Computed values

DFT (r2SCAN) gives YMgTl intermetallic [P-62m] a calculated band gap of 0.00 eV. r2SCAN+rVV10 gives BaAsF [Cmcm] a bulk modulus of 50 GPa. r2SCAN+U gives the (110) surface of MgMo2O4 (magnesium molybdenum oxide) [Fd-3m] a surface energy of 1.68 J/m2. a photodiode's simulation (drift-diffusion, with HSE06's gap and AMSET on r2SCAN's bands) gives RbSmS2 (rubidium samarium sulfide) [R-3m] (remark: for evenly absorbed light, since the calculation absorbs none) a saturation current density of 2910.5 A/cm². r2SCAN+U predicts that GaV3O9 (gallium vanadium oxide) [C2/m] has a bulk modulus of 101 GPa. r2SCAN, from the optical spectrum gives BaIn2Al2 [I4/mmm] a plasma energy of the free electrons of 3.95 eV. PBE0 gives DyAlO3 (dysprosium aluminum oxide) [Pnma] (remark: 4f levels left out) a calculated least direct gap of 8.27 eV and a calculated band gap with spin-orbit coupling of 8.20 eV. DFT (r2SCAN) predicts that the (11-24) surface of hexagonal MnPtGa [P63/mmc] has a work function of 4.39 eV. hybrid DFT (HSE06) predicts that rutile-type PdF2 [P42/mnm] has a calculated least direct gap of 3.23 eV. Boltzmann equation in the hybrid HSE06 predicts that CrO2 (chromium oxide) [Pnma] (remark: without scattering by spins) has a ratio of the best direction's lattice thermal conductivity to the worst's at 300 K by the Boltzmann equation in HSE06 of 2.69, a lattice thermal conductivity in its worst direction at 300 K by the Boltzmann equation in HSE06 of 15.04 W/(m K) and a mean lattice thermal conductivity in HSE06 at 300 K of 24.47 W/(m K). DFT (r2SCAN) predicts that K2TiO3 (potassium titanium oxide) [Cmcm] has a shear modulus of 28 GPa and a Young's modulus of 73 GPa. the bands' velocities (r2SCAN, with PBEsol's spin-orbit correction) predicts that Th3C2Cl [P63/mmc] has a plasma energy in r2SCAN of 2.89 eV. DFT (r2SCAN) gives BaCu6As4 (barium copper arsenide) [I4/mmm] a density of 6.93 g/cm³, an energy above competing phases of 41 meV/atom, a cohesive energy of 3.63 eV/atom and a states at Fermi level of 0.42 per eV per atom. DFT (r2SCAN) gives NdGaO3 (neodymium gallium oxide) [P63cm] (remark: 4f levels left out) a calculated least direct gap of 3.42 eV. Measurements on NdGaO3 (Pnma) find a smallest direct gap of 6.29 eV (generalized ellipsometry). phonons at Γ and the response to a field (r2SCAN+rVV10) gives AgBe2GaTe4 (silver beryllium gallium telluride) [I-42m] a static permittivity, as AMSET was given it of 10.2 and a polar phonon's effective energy of 34 meV. r2SCANh gives ordered In0.125Al0.875N [Cm] a volume of 10.9 Å³/atom.